DFT results

DFT (LDA) gives ordered Au2Ge1.5Si1.5 (space group No. 187) (remark: doubtful: it includes the strain energy of another functional's geometry) an energy of formation of 0.10 eV per atom.
DFT-PBE predicts that Na6CTe (space group No. 166) (remark: doubtful: it includes the strain energy of another functional's geometry) has an energy of formation of 0.20 eV per atom.
PET-MAD-S 1.6 (machine-learned potential) predicts that ordered InP0.4As0.6 (space group No. 160) has an energy of formation of -0.37 eV per atom.
PET-OMat-S (machine-learned potential) gives LaNi2SnPb (space group No. 107) an energy of formation of -0.35 eV per atom.
DFT-PBEsol gives Li2SbVO6 (space group No. 148) an energy of formation of -1.97 eV per atom.
rSCAN gives CSi5 (space group No. 156) (remark: doubtful: it includes the strain energy of another functional's geometry) an energy of formation of 0.28 eV per atom.
DFT (LDA) predicts that NaAgCl2 (space group No. 164) has an energy of formation of -1.27 eV per atom.
DFT-PBE gives GeSi5C5Sn (space group No. 146) an energy of formation of 0.10 eV per atom.
SevenNet-l3i5 (machine-learned potential) gives La2YAlO6 (space group No. 156) an energy of formation of -3.06 eV per atom.
DFT-PBEsol gives HfTaC2 (space group No. 166) an energy of formation of -0.90 eV per atom.
DFT-r2SCAN gives LiAgC12 (space group No. 191) (remark: doubtful: it relaxed to a cell whose proportions differ from the given one's by over 8%) an energy of formation of 0.04 eV per atom.
DFT-PBEsol gives lanthanum ferrite (space group No. 167) (started as R-3c) an energy of formation of -2.50 eV per atom. In experiments on LaFeO3 (Pnma), the formation enthalpy is -1351 kJ/mol (compiled experimental thermochemistry).